Computed values

1. CdSrNa2Sb2 (space group No. 31): DFT-r2SCAN cell volume per atom 29.5 Å^3/atom
2. BeAg2Cl6 (space group No. 21): r²SCAN+rVV10 cell volume per atom 22.2 Å^3/atom
3. Sn2Pt (space group No. 58): DFT-r2SCAN cell volume per atom 23.6 Å^3/atom; vs measured: Sn2Pt (Fm-3m): volume = 22.25 Å³/atom (diffraction)
4. Zn7Li (space group No. 225): DFT-r2SCAN cell volume per atom 14.1 Å^3/atom
5. TlRbCl2 (space group No. 225): r²SCAN+rVV10 cell volume per atom 28.3 Å^3/atom
6. TiNa2O3 (space group No. 15): DFT-r2SCAN cell volume per atom 13.2 Å^3/atom
7. paraelectric SbSI: rev-vdW-DF2 cell volume per atom 29.9 Å^3/atom; vs measured: volume = 29.49 Å³/atom (diffraction)
8. tetragonal YLiO2: DFT-r2SCAN cell volume per atom 12.8 Å^3/atom; vs measured: YLiO2 (P21/c): volume = 12.87 Å³/atom (diffraction)
9. CuBaSbSe3 (space group No. 63): DFT-HSE06 cell volume per atom 26.0 Å^3/atom
10. HfTcRuSb (space group P4/nmm): r²SCAN+rVV10 cell volume per atom 16.4 Å^3/atom
11. CsTi2O3F3 (space group F-43m): DFT-HSE06 cell volume per atom 15.2 Å^3/atom
12. Th4Os3 (space group I-43d): DFT-r2SCAN cell volume per atom 24.7 Å^3/atom
13. In2SiF6 (space group No. 225): DFT-r2SCAN cell volume per atom 16.7 Å^3/atom
14. BCl3 (space group No. 176): DFT-r2SCAN cell volume per atom 27.8 Å^3/atom; vs measured: volume = 26.21 Å³/atom (diffraction)
15. InAu3Sb2 (space group No. 194): r²SCAN+rVV10 cell volume per atom 22.8 Å^3/atom
16. RbBr2Cl (space group No. 160): DFT-r2SCAN cell volume per atom 33.1 Å^3/atom